Calculated properties

| Compound | Space group | System | Theory | ΔG_pbx (pH 1, 0.4 V) [eV per atom] | Proportion of atoms other than O and H forming aqueous or gaseous species at 0.4 V and pH 1 [%] | Volume of oxygen-bearing solid decomposition products relative to the original volume at 0.4 V and pH 1 |
|---|---|---|---|---|---|---|
| Y3Ni2RhSb3 | Imm2 | pH: 1 | a Pourbaix diagram (r²SCAN, with tabulated energies of ions and oxides) | 2.47 | 78 | 0.0 |